yttrium oxytelluride [I4/mmm], [100] axis strained uniaxially by +0.8% | DFT-PBEsol | volume per atom: 19 Å³ per atom
rock-salt zirconium(IV) carbide [Fm-3m], under biaxial strain of -3% in the (110) plane | MS-PBEl | volume per atom: 13 Å³ per atom [observed: unstrained ZrC (Fm-3m): volume 12.98 Å³/atom (298 K, diffraction)]
Zn2YSi [Amm2] | PET-OMat-S (machine-learned potential) | volume per atom: 18 Å³ per atom
InCuY [P-62m] | PET-MAD-S 1.6 (machine-learned potential) | volume per atom: 21 Å³ per atom
W2TiC2 [Immm] | DFT-PBEsol | volume per atom: 12 Å³ per atom
Al2In2PSb3 [R3m], under biaxial strain of -2% in the (0001) plane | DFT-PBEsol | volume per atom: 29 Å³ per atom
B2 RuV, under biaxial strain of -2% in the (111) plane | SCAN+rVV10 | volume per atom: 13 Å³ per atom [observed: unstrained RuV (Pm-3m): volume 13.37 Å³/atom (diffraction)]
Li2NaSb [Fm-3m] | PET-OMat-S+D3(BJ) (machine-learned potential) | volume per atom: 18 Å³ per atom
In3Ga5Se5S3 [P3m1] | DFT (LDA) | volume per atom: 24 Å³ per atom
NaCl-type tungsten mononitride | PET-OMAD-S (machine-learned potential) | volume per atom: 10 Å³ per atom [observed: WN (P-6m2): volume 10.23 Å³/atom (diffraction)]
YVO4 [I41/amd] | rev-vdW-DF2 | volume per atom: 13 Å³ per atom [observed: volume 13.28 Å³/atom (diffraction)]
Ca2Li2BrCl5 [P1] | DFT-PBEsol | volume per atom: 23 Å³ per atom
Ti2TaMo3 [Cmm2] | r2SCAN+SOC | volume per atom: 16 Å³ per atom
SnMnTl2S4 [I-42m] | DFT-PBEsol | volume per atom: 24 Å³ per atom
Nb4N5 [I4/m], under biaxial strain of -0.8% in the (001) plane | PET-MAD-S 1.6 (machine-learned potential) | volume per atom: 11 Å³ per atom [observed: unstrained Nb4N5 (I4/m): volume 11.28 Å³/atom (diffraction)]
NbTa2AsB2 [Amm2] | DFT (LDA) | volume per atom: 14 Å³ per atom
Mg2Sn2P3As [C2], +2.25% biaxial strain in the (001) plane | PBEsol+D3(BJ) | volume per atom: 25 Å³ per atom
CoAl2 [I4/mmm] | DFT (LDA) | volume per atom: 12 Å³ per atom
CoMn5 [P-62m] | DFT-HSE06 | volume per atom: 10 Å³ per atom
rock-salt sodium bromide [Fm-3m] | DFT-PBEsol | volume per atom: 26 Å³ per atom [observed: volume 26.65 Å³/atom (305 K, diffraction)]
HgCd3Se4 [R3m] | Stillinger-Weber (force field) | volume per atom: 28 Å³ per atom
CuNiPtSc [Pmmm] | DFT (LDA) | volume per atom: 13 Å³ per atom
Al3CuAg2 [P-3m1] | PET-OMat-S (machine-learned potential) | volume per atom: 16 Å³ per atom
Ge4PbC3 [P3m1] | OFR2 | volume per atom: 16 Å³ per atom